Simulation summary

DFT-PBEsol gives monoclinic AgSTe2 (space group Cm) a volume of 24.8 Å³ per atom.
WC gives tetragonal Ni2RuW (space group I-4m2) a N(E) within ~0.2 eV of E_F of 0.891 states/eV per atom and a mean carrier speed at the Fermi energy of 2.792 10⁵ m/s.
DFT-r2SCAN gives hexagonal FrLaO2 (space group P63/mmc) (remark: doubtful) an orientationally averaged effective hole mass (harmonic average) of 1.249 mₑ.
mTASK predicts that cubic BeS4Zn3 (space group P-43m) has an effective mass of electrons of 0.40 mₑ.
DFT-PBEsol gives cubic aluminium nitride (space group F-43m) (-0.75% [111] uniaxial strain) a calculated minimum vertical band gap of 4.067 eV. Experiment gives AlN (F-43m) a smallest direct gap of 5.93 eV (film, spectroscopic ellipsometry).
GAM gives rhombohedral BBrCd2ClO3Rb (space group R3) an effective mass of electrons of 0.47 mₑ.
HISS+SOC predicts that monoclinic CdN6 (space group C2) has a calculated minimum vertical band gap of 4.781 eV.
DFT-PBEsol gives monoclinic BiCsKScTe4 (space group P2/m) (remark: without LO-TO splitting) an ω_max(Γ) of 203 cm⁻¹.
PET-OMAD-S (machine-learned potential) gives ScPdAs (space group F-43m) a B_0 of 117 GPa.
MACE-MPA-0 (machine-learned potential) predicts that tetragonal SnTi2 (space group I4/mmm) has a formation energy of -0.32 eV/atom.
HSE12s gives tetragonal As3Cs2Mg4Na2P (space group I4mm) a calculated E_g of 1.44 eV.
r2SCAN+D3(BJ) gives β-BaO8P2Zr a volume of 15.0 Å³ per atom.
DFT-PBEsol predicts that tetragonal Al2InP2Sb (space group I-4m2) (at 8 GPa) (remark: without LO-TO splitting) has an ω_max(Γ) of 458 cm⁻¹.
r2SCAN+D3(BJ)-ATM predicts that tetragonal K2MgS4Sn (space group I-42m) has an effective mass of electrons of 0.46 mₑ.
DFT-PBEsol predicts that tetragonal GeSi5 (space group I-4m2) (-3% [110] uniaxial strain) (remark: doubtful: the gap is so narrow that the bands may be crossed or inverted) has a calculated E_g of 0.02 eV.
DFT-r2SCAN predicts that Cd2Zn3SSe4 (space group R3m) (-4.5% biaxial strain in the (11-20) plane, other dimensions held) has a lowest zone-center optical phonon frequency (negative if imaginary) of 18.77 cm⁻¹.
r2SCAN+SOC gives Hf4CuN2S (space group P-6m2) a volume of 14.5 Å³ per atom.
PET-OMAD-S (machine-learned potential) gives monoclinic Cs2SnTe4Zn2 (space group C2/m) a formation energy of -0.64 eV/atom.
rVV10 predicts that tetragonal SeV2 (space group P4/nmm) (keeping the V2Te lattice) has a N(E) within ~0.2 eV of E_F of 0.921 states/eV per atom.
optB88-vdW predicts that tetragonal Na2RbSe4Ta (space group I-42m) (at 2 GPa) has a volume of 29.2 Å³ per atom.
DFT (LDA) gives tetragonal Al4CuIr (space group I422) a N(E) within ~0.2 eV of E_F of 0.376 states/eV per atom.
DFT-r2SCAN gives monoclinic BiCs2LaS4 (space group P2/m) a Cs-site bond length averaged over the 6 nearest neighbours of 3.518 Å.
DFT (LDA) predicts that Mg2PtPd (space group Cmmm) has a N(E) within ~0.2 eV of E_F of 0.231 states/eV per atom and a mean carrier speed at the Fermi energy of 9.848 10⁵ m/s.
PET-OMAD-S (machine-learned potential) predicts that rhombohedral Bi4CdIn4S (space group R3m) has a volume of 35.3 Å³ per atom.